{"formula": "MnAl4C4", "sg": "P6_3/mmc", "case": "double counting: fixed, bands: r2scan, kelvin: 600", "xc": "r²SCAN+DMFT at 600 K with a fixed double counting", "smaller of the magnetic-ion shares of the valence and conduction band edge states in DMFT, taken as 0 when no gap exists or a wide band sets it [%]": 0.00}
{"formula": "Na3Mg3Hf7TaN14", "sg": "R3", "xc": "DFT (r2SCAN)", "compression modulus [GPa]": 183}
{"formula": "SrMnBi2", "sg": "I4/mmm", "xc": "DFT (r2SCAN)", "cell volume per atom [Å³ per atom]": 31, "experiment": "volume 30.32 Å³/atom (diffraction)"}
{"formula": "Sr2GaTaO6 (strontium gallium tantalate)", "sg": "I4/m", "xc": "hybrid DFT (HSE06)", "calculated lowest direct bandgap [eV]": 5.69}
{"formula": "La15Ni8O32", "sg": "Cm", "xc": "DFT (r2SCAN)", "remark": "the magnetic order is undecided", "maximum atomic magnetic moment μ_max [μ_B]": 1.48, "magnetisation μ0M [T]": 0.14, "absolute value of the spin polarization at EF [%]": 100, "energetic preference for ferromagnetism over the lowest-lying alternative ordering [meV per magnetic atom]": -8}
{"formula": "MgV5O12", "sg": "P1", "xc": "hybrid DFT (HSE06)", "remark": "the magnetic order is undecided", "net magnetic moment μ [μ_B/atom]": 0.2}
{"formula": "CsNdCdTe3", "sg": "Cmcm", "case": "(010) surface", "xc": "r²SCAN+rVV10", "remark": "4f levels left out", "ionization potential [eV]": 3.1}
{"formula": "Pt2IrO6", "sg": "Pmn21", "xc": "DFT (r2SCAN)", "cell volume per atom [Å³ per atom]": 11}
{"formula": "NaAgSiF6", "sg": "Pnma", "xc": "DFT (r2SCAN)", "theoretical density [g/cc]": 3.63, "E_hull (compound itself excluded from the hull) [meV/atom]": 46, "E_coh per atom [eV/atom]": 4.40}
{"formula": "ScFe4Si2", "sg": "Pnnm", "case": "double counting: fixed, bands: r2scan, kelvin: 600", "xc": "r²SCAN+DMFT at 600 K with a fixed double counting", "smaller of the magnetic-ion shares of the valence and conduction band edge states in DMFT, taken as 0 when no gap exists or a wide band sets it [%]": 0.00}
{"formula": "CaCu3O4", "sg": "P2/m", "xc": "r²SCAN+U", "maximum atomic magnetic moment μ_max [μ_B]": 0.63, "magnetisation μ0M [T]": 0.00, "energetic preference for ferromagnetism over the lowest-lying alternative ordering [meV per magnetic atom]": -21.1}
{"formula": "alpha-trizinc bis(orthophosphate)", "xc": "DFT (r2SCAN)", "shear elastic modulus [GPa]": 23, "elastic modulus (E) [GPa]": 57}
{"formula": "TiGeO2", "sg": "Cmmm", "xc": "r²SCAN+U", "cell volume per atom [Å³ per atom]": 14}
{"formula": "Ir2O3F", "sg": "C2/m", "xc": "DFT (r2SCAN)", "cell volume per atom [Å³ per atom]": 11}
{"formula": "Y4TiSb5", "sg": "R-3m", "xc": "r²SCAN+rVV10", "formation energy from the elements [eV/atom]": -1.2}
{"formula": "Ag3Mn(NO3)F6(0 0 1) slab", "sg": "P1", "case": "a different cut", "xc": "DFT (r2SCAN)", "surface energy σ [J m⁻²]": 0.2}
{"formula": "Cu5FeSc4Al2O13", "sg": "P-6m2", "xc": "r²SCAN+U", "theoretical density [g/cc]": 4.60, "E_hull (compound itself excluded from the hull) [meV/atom]": 92}
{"formula": "AuCrF7", "sg": "P-1", "xc": "r²SCAN+U+rVV10", "formation energy from the elements [eV/atom]": -1.9}
{"formula": "V3As2Se3", "sg": "C2/m", "xc": "r²SCAN+rVV10", "formation energy from the elements [eV/atom]": -0.7}
{"formula": "SrMnO2(SO4)", "sg": "P21", "xc": "r²SCAN+U", "theoretical density [g/cc]": 3.80, "E_hull (compound itself excluded from the hull) [meV/atom]": 61}
{"formula": "Ga3AlO6", "sg": "P-1", "xc": "DFT (r2SCAN)", "shear elastic modulus [GPa]": 88, "elastic modulus (E) [GPa]": 228}
{"formula": "Ba2BiCoO5", "sg": "Pnma", "xc": "r²SCAN+U", "theoretical density [g/cc]": 6.54, "E_hull (compound itself excluded from the hull) [meV/atom]": 34}
{"formula": "Fe6Pd", "sg": "C2/m", "xc": "DFT (r2SCAN)", "cell volume per atom [Å³ per atom]": 12}
{"formula": "K5Ag8TbF32(1 1 1) slab", "sg": "P422", "xc": "DFT (r2SCAN)", "remark": "may be polar", "surface energy σ [J m⁻²]": 0.4}
{"formula": "Ca4SnBi4", "sg": "Pc", "xc": "DFT (r2SCAN)", "formation energy from the elements [eV/atom]": -0.8}
{"formula": "α-Al2O3", "sg": "R-3c", "case": "(10-17) surface", "xc": "r²SCAN+rVV10", "surface energy σ [J m⁻²]": 2.4, "experiment": "Al2O3 (R-3c): mean surface energy 1 J/m² (from equilibrium with liquid nickel, sessile drop)"}
{"formula": "V14Mn11C10", "sg": "I4/m", "xc": "DFT (r2SCAN)", "compression modulus [GPa]": 160}
{"formula": "HgReO3", "sg": "Pn-3", "xc": "r²SCAN+rVV10", "calculated Eg [eV]": 0.0}
{"formula": "V3W5Cu2", "sg": "Pbcm", "xc": "DFT (r2SCAN)", "cell volume per atom [Å³ per atom]": 14}
{"formula": "Li4Pm2TlIn", "sg": "P4/mmm", "xc": "r²SCAN+rVV10", "remark": "4f moments left out", "net magnetic moment μ [μ_B/atom]": 0.0}
{"formula": "SiP2N4S", "sg": "Pnma", "xc": "r²SCAN+rVV10", "formation energy from the elements [eV/atom]": -0.5}
{"formula": "Fe3CoAs4", "sg": "Pm", "xc": "DFT (r2SCAN)", "remark": "the magnetic order is undecided", "net magnetic moment μ [μ_B/atom]": 0.0}